With PBEsol, we obtain for CeNiO<sub>3</sub> (space group R-3c, rhombohedral) (remark: not the ground state; doubtful) a ΔH<sub>f</sub> of -2.30 eV/atom.

Calculations on Zr<sub>4</sub>CoCu (space group Cmmm, orthorhombic) with r2SCAN yield a ΔH<sub>f</sub> of -0.11 eV/atom.

When LaH2 (Fm-3m) is measured, the formation enthalpy is -208 kJ/mol (roughly). Calculations on fluorite-type lanthanum dihydride (space group Fm-3m, cubic) with r2SCAN yield a ΔH<sub>f</sub> of -0.74 eV/atom.

Calculations on SrHfCuAs<sub>2</sub> (space group I-4m2, tetragonal) with r2SCAN yield a ΔH<sub>f</sub> of -0.88 eV/atom.

With SCAN+rVV10, we obtain for AgCu5 (space group P4/mmm) a ΔH<sub>f</sub> of 0.06 eV/atom.

With MS1, we obtain for TaNbSi2As2 (space group P4mm) a ΔH<sub>f</sub> of -0.50 eV/atom.

Calculations on Ta3Al5 (space group Cmmm) with r2SCAN yield a ΔH<sub>f</sub> of -0.27 eV/atom.

With WC, we obtain for La<sub>3</sub>NiAg<sub>2</sub> (space group P4/mmm, tetragonal) (remark: doubtful: it includes the strain energy of another functional's geometry) a ΔH<sub>f</sub> of -0.18 eV/atom.

With PET-MAD-S 1.6 (machine-learned potential), we obtain for K<sub>2</sub>SrSnTe<sub>4</sub> (space group I-42m, tetragonal) a ΔH<sub>f</sub> of -1.14 eV/atom.

Calculations on BaSr<sub>3</sub>Te<sub>2</sub>Br<sub>4</sub> (space group Pm, monoclinic) with r2SCAN+D3(BJ) yield a ΔH<sub>f</sub> of -2.38 eV/atom.

With SG4, we obtain for CuInGa<sub>4</sub>S<sub>8</sub> (space group P-42m, tetragonal) a ΔH<sub>f</sub> of -0.58 eV/atom.

Calculations on Sr<sub>2</sub>RuBO<sub>6</sub> (space group Fm-3m, cubic) with PBEsol (remark: not the ground state; doubtful) yield a ΔH<sub>f</sub> of -1.85 eV/atom.

Calculations on Ge<sub>4</sub>Te<sub>3</sub>Se (space group R3m, rhombohedral) with r2SCAN (remark: doubtful: it includes the strain energy of another functional's geometry) yield a ΔH<sub>f</sub> of -0.05 eV/atom.

Calculations on Ti<sub>2</sub>RhZn (space group Fm-3m, cubic) with r2SCAN yield a ΔH<sub>f</sub> of -0.45 eV/atom.

Calculations on Cd<sub>5</sub>S<sub>2</sub>Te<sub>3</sub> (space group Imm2, orthorhombic) with N12 yield a ΔH<sub>f</sub> of -0.42 eV/atom.

With r2SCAN, we obtain for LaAl<sub>2</sub>GaN<sub>4</sub> (space group Pmm2, orthorhombic) a ΔH<sub>f</sub> of -1.12 eV/atom.